First-principles data

| formula | symmetry | case | method | remark | result | experiment |
|---|---|---|---|---|---|---|
| InB3N4 | P-6m2 | - | HSE06@PBE | - | computed smallest direct gap 1.478 eV | - |
| NiZnInSb | P3m1 | +1% biaxial strain in the (0001) plane | DFT-PBEsol | - | volume 19.4 Å³ per atom | - |
| TiYAl₂O₆ | P3̄m1, no. 164 | - | DFT-PBE | - | spin polarisation near the Fermi level 100 %; largest spin moment on one atom 0.867 μB | - |
| lautite (CuAsS) | - | under biaxial strain of +2% in the (001) plane | DFT (LDA) | - | computed band gap 0.00 eV | - |
| TaWSe₄ | P3̄m1, no. 164 | - | PBE+D3(BJ) | - | volume 20.6 Å³ per atom | - |
| Bi₃SbTe₆ | R3m, no. 160 | under biaxial strain of -0.5% in the (001) plane | PBE+D3(BJ) | - | energy relative to the unstrained cell 0.377 meV/atom; mean in-plane stress, positive in tension -0.344 GPa | - |
| FeCuIr₄Se₈ | F4̄3m, no. 216 | - | DFT-PBE | not the ground state | lattice constant a 10.45 Å; density 8.838 g/cm³; mean distance to the nearest neighbour 2.465 Å; shortest distance from Se to its first shell of neighbours 2.443 Å; longest distance from Se to its first shell of neighbours 2.522 Å | - |
| Hg4SSeTe2 | Pm | - | DFT-PBE | - | density 7.388 g/cm³; mean distance to the nearest neighbour 2.697 Å; lattice constant a 7.837 Å; lattice constant b 4.531 Å; lattice constant c 7.840 Å; β of the conventional cell 109.4 ° | - |
| antiperovskite Cr₃PtN | - | moments aligned ferromagnetically | rSCAN | - | density of states within about 0.4 eV of the Fermi level 0.874 states/eV per atom; spin polarisation near the Fermi level 55.79 %; largest spin moment on one atom 2.071 μB | - |
| chalcopyrite CuInSe2 | I-42d | +2.4% uniaxial strain along [110], other dimensions held | hybrid DFT (HSE06) | - | computed smallest direct gap 0.665 eV | unstrained CuInSe2 (chalcopyrite, I-42d): band gap 1.04 eV (single crystal, 300 K, spectroscopic ellipsometry) |
| trigonal tellurium | P3₁21, no. 152 | uniaxially strained by +3% along [11̄00] | PBE+D3(BJ) | without LO-TO splitting | highest zone-center phonon frequency 129 cm⁻¹ | unstrained Te (P3221): highest zone-centre phonon 142 cm⁻¹ (Raman) |
| PdCoSi₄ | R3̄m, no. 166 | P = 10 GPa | rVV10 | - | volume 13.9 Å³ per atom | - |